Calculated properties

Ni8GeSi7 (Pm), under uniaxial strain of +2.4% in the [001] direction by PBE → volume 12.5 Å³/atom
InAlPSb (R3m), -1% isotropic strain within the (0001) plane by r2SCAN → lowest optical phonon at the zone centre (negative if imaginary) 54.70 cm⁻¹
MgGeN2 (P3m1), +3% biaxial strain in the (0001) plane, other dimensions held by RPBE → calculated band gap 0.00 eV; vs experimental value: MgGeN2 (Pna21): band gap 4.28 eV (film, optical transmittance)
Pb3SeO6 (Cmcm), at 1.5 GPa by r2SCAN+rVV10 → volume 17.9 Å³/atom